DFT results

When Sr2TaSnO6 (space group P4/mmm) is calculated with PBEsol, the average volume per atom is 14.0 Å3/atom. Experiment gives unstrained ZrSiS (tetragonal layered, P4/nmm) a band gap of 0 eV (metallic, no gap). We ran LDA on zirconium silicon sulfide (ZrSiS) (space group P4/nmm) (biaxial ε∥ = +1.6%, (110) plane) and found that its calculated bandgap is 0.00 eV. When TaN (P-6m2) is measured, the bulk modulus is 351 GPa (powder, in situ high-pressure X-ray diffraction). We ran PET-OMat-S (machine-learned potential) on δ-tantalum(III) nitride (space group Fm-3m) and found that its bulk modulus K is 297 GPa. When indium pyrosilicate (In2Si2O7) (space group Fd-3m) (6 GPa) is calculated with PBEsol, the me* is 0.29 mₑ. We ran PBEsol on ordered MnTe0.75Se0.25 (space group R-3m) (+1.5% [0001] uniaxial strain) and found that its net spin moment is 0.00 Bohr magnetons per atom. Experiment gives PbSe (Fm-3m) a volume of 28.67 Å³/atom (298 K, diffraction). We ran PBEsol on rock-salt lead monoselenide (space group Fm-3m) and found that its average volume per atom is 28.3 Å3/atom. Experimentally, Ca4Sb2O (I4/mmm) has a volume of 25.53 Å³/atom (diffraction). We ran PET-OMat-S (machine-learned potential) on anti-K2NiF4-type Ca4Sb2O and found that its average volume per atom is 26.0 Å3/atom. We ran PBEsol on a nanosheet of ordered In0.5Ga0.5S (strained +1% along both in-plane axes) and found that its me* is 0.21 mₑ. We ran PET-MAD-S 1.6 (machine-learned potential) on ordered AuGa1.5Al1.5 (space group P-4m2) (remark: without LO-TO splitting) and found that its highest optical phonon frequency at Γ is 242 cm⁻¹. Measurements on Ti (alpha, P63/mmc) find a Young's modulus of 105 GPa (polycrystal). Measurements on Ti (phase not stated) find a shear modulus of 44 GPa (listed as C44 of isotropic polycrystal). We ran PBEsol on titanium (Ti) (space group Fm-3m) and found that its D(E) averaged from about 0.2 eV below to about 0.2 eV above EF is 1.644 states/eV per atom, its ⟨vF⟩ is 3.569 10⁵ m/s, its GH is 37.56 GPa, its isotropic Young's modulus in the Voigt–Reuss–Hill (VRH) scheme is 101.6 GPa, its elastic modulus C11 is 139.5 GPa and its elastic modulus C12 is 101.8 GPa. We ran LDA on AuGaF4 (space group Cmmm) (remark: doubtful: it includes the strain energy of another functional's geometry) and found that its E_f is -1.85 eV atom⁻¹. When K2NaAsCl6 (space group Fm-3m) (at 4 GPa) is calculated with PBE+rVV10L, the calculated bandgap is 3.07 eV. When Hf2PtS4Se2 (space group P-3m1) is calculated with r2SCAN+rVV10 (remark: doubtful: it includes the strain energy of another functional's geometry), the E_f is -1.31 eV atom⁻¹. When Bi3MnNbO9 (space group P21) is calculated with r2SCAN, the net spin moment is 0.21 Bohr magnetons per atom. In experiments on CoSi2 (Fm-3m), the volume is 12.87 Å³/atom (diffraction). When CaF2-type cobalt disilicide is calculated with PW91, the average volume per atom is 12.9 Å3/atom. We ran Tersoff (force field) on ordered Ge0.2Si0.8 (space group R-3m) (+0.75% [1-100] uniaxial strain) and found that its average volume per atom is 20.6 Å3/atom.